Calculated properties

tetragonal Al4ZnLiSb5 (space group No. 82) / DFT (r2SCAN) / calculated Eg (direct) 1.76 eV
orthorhombic ScRbCsF5 (space group No. 47) / DFT (r2SCAN) / net magnetic moment μ 0.00 μ_B/atom
orthorhombic PbO4H4 (space group No. 43) / r²SCAN+rVV10 / calculated Eg (direct) 1.34 eV
orthorhombic ScCaGeSi (space group No. 59) / DFT (PBE) / formation energy -0.68 eV/atom
hexagonal AlPdLa (space group No. 189) / DFT (r2SCAN) / formation energy -0.83 eV/atom
monoclinic Pt2IrNi4Nb3 (space group No. 12) / DFT (r2SCAN) / net magnetic moment μ 0.00 μ_B/atom
rhombohedral lead scandium niobate (space group No. 146) / r²SCAN+rVV10 / calculated electronic band gap 3.06 eV [measured: Pb2ScNbO6 (alloy, Pm-3m): band gap 3.2 eV (optical absorption edge)]
SrHgF3 (space group I4/mmm) / DFT (r2SCAN) / crystal density 6.25 g/cm^3 / cohesion energy 4.04 eV/atom